{"formula": "SrCa5S6", "sg": "C2/m, monoclinic", "xc": "HSE12+SOC", "volume [Å³/atom]": 23.8}
{"formula": "Cs2MoOBr5", "sg": "I4mm, tetragonal", "case": "under biaxial strain of -1.5% in the (001) plane", "xc": "CHGNet 0.3.0 (machine-learned potential)", "volume [Å³/atom]": 36.5}
{"formula": "Mg4CdZnO6", "sg": "C2/m, monoclinic", "xc": "DFT-PBEsol", "volume [Å³/atom]": 10.0}
{"formula": "CsCl-type RhIn", "case": "under biaxial strain of -1% in the (001) plane", "xc": "hybrid DFT (HSE06)", "volume [Å³/atom]": 16.4, "experiment": "unstrained RhIn (Pm-3m): volume 16.32 Å³/atom (diffraction)"}
{"formula": "Au2ZrP2", "sg": "P-3m1, trigonal", "xc": "DFT (r2SCAN)", "volume [Å³/atom]": 18.4}
{"formula": "MgTe", "sg": "C2/m", "xc": "PET-OMAD-S+D3(BJ) (machine-learned potential)", "volume [Å³/atom]": 29.9, "experiment": "MgTe (P63mc): volume 32.42 Å³/atom (diffraction)"}
{"formula": "La7YSe12", "sg": "C2", "xc": "DFT (r2SCAN)", "volume [Å³/atom]": 34.6}
{"formula": "Ba3HfZrTiO9", "sg": "P3m1, trigonal", "case": "under biaxial strain of +1% in the (0001) plane", "xc": "DFT (r2SCAN)", "volume [Å³/atom]": 14.2}
{"formula": "WRhPtNi", "sg": "I-4m2, tetragonal", "xc": "optB86b-vdW", "volume [Å³/atom]": 13.7}
{"formula": "TaPd6Zn", "sg": "P4/mmm, tetragonal", "xc": "MS-B86bl", "volume [Å³/atom]": 14.7}
{"formula": "SrCaLa2Pt8", "sg": "C2/m", "xc": "r2SCAN+SOC", "volume [Å³/atom]": 22.8}
{"formula": "c-boron arsenide", "xc": "PET-OMat-S (machine-learned potential)", "volume [Å³/atom]": 14.0, "experiment": "volume 13.63 Å³/atom (diffraction)"}
{"formula": "ScTaAl4", "sg": "F-43m, cubic", "xc": "MS1", "volume [Å³/atom]": 16.7}
{"formula": "Al3BP3As", "sg": "Pmm2, orthorhombic", "xc": "mBEEF", "volume [Å³/atom]": 18.5}
{"formula": "ZrGe2C3", "sg": "Imm2, orthorhombic", "xc": "PBE0-1/3", "volume [Å³/atom]": 13.3}
{"formula": "RuPtAgAl", "sg": "F-43m, cubic", "xc": "WC", "volume [Å³/atom]": 14.7}
{"formula": "Mg5CdIr4Ag2", "sg": "I4/mmm", "xc": "DFT (r2SCAN)", "volume [Å³/atom]": 16.0}
{"formula": "YCuOS", "sg": "P4/nmm", "case": "at 5 GPa", "xc": "DFT-PBEsol", "volume [Å³/atom]": 14.0}
{"formula": "FePt2Pd", "sg": "P4/mmm, tetragonal", "xc": "hybrid DFT (HSE06)", "remark": "not the ground state", "volume [Å³/atom]": 14.6}
{"formula": "TaNbWZn", "sg": "I4/mmm", "xc": "PET-OMat-S (machine-learned potential)", "volume [Å³/atom]": 16.8}
{"formula": "ZrCo2As2", "sg": "I4/mmm, tetragonal", "xc": "DFT (r2SCAN)", "volume [Å³/atom]": 14.5}
{"formula": "NbMo2", "sg": "Cmcm, orthorhombic", "case": "at a pressure of 6 GPa", "xc": "SevenNet-l3i5 (machine-learned potential)", "volume [Å³/atom]": 16.2}
{"formula": "CaZnO2", "sg": "Cmcm, orthorhombic", "xc": "DFT (r2SCAN)", "volume [Å³/atom]": 12.4}
{"formula": "InGa3P3As", "sg": "Amm2, orthorhombic", "case": "+0.5% axial strain in the [001] direction", "xc": "DFT (r2SCAN)", "volume [Å³/atom]": 22.2}
{"formula": "M-yttrium tantalate", "xc": "DFT (r2SCAN)", "volume [Å³/atom]": 12.3, "experiment": "YTaO4 (P2/c): volume 12.21 Å³/atom (diffraction)"}
{"formula": "AgHg2GaTe4", "sg": "I-42m, tetragonal", "case": "under biaxial strain of +1.2% in the (001) plane", "xc": "DFT (r2SCAN)", "volume [Å³/atom]": 33.3}
{"formula": "Nb3Sb", "sg": "Pm-3n, cubic", "case": "under biaxial strain of +2.4% in the (110) plane", "xc": "hybrid DFT (HSE06)", "volume [Å³/atom]": 18.7, "experiment": "unstrained Nb3Sb (Pm-3n): volume 18.19 Å³/atom (diffraction)"}
{"formula": "Li2O", "sg": "Fm-3m", "case": "+0.5% uniaxial strain along [001]", "xc": "PBEsol+D3(BJ)", "volume [Å³/atom]": 7.8, "experiment": "unstrained Li2O (Fm-3m): volume 8.22 Å³/atom (diffraction)"}
{"formula": "TiNiCuAl", "sg": "F-43m, cubic", "case": "under biaxial strain of +0.5% in the (001) plane", "xc": "HSE12s", "volume [Å³/atom]": 13.0}
{"formula": "1T-tin diselenide", "sg": "P-3m1, trigonal", "xc": "r2SCAN+D3(BJ)", "volume [Å³/atom]": 26.3, "experiment": "volume 25.74 Å³/atom (diffraction)"}
{"formula": "ZrSSe", "sg": "P3m1", "case": "at 1.5 GPa", "xc": "r2SCAN+D3(BJ)", "volume [Å³/atom]": 23.1}
{"formula": "BaMg4O5", "sg": "C2/m, monoclinic", "xc": "DFT (LDA)", "volume [Å³/atom]": 11.7}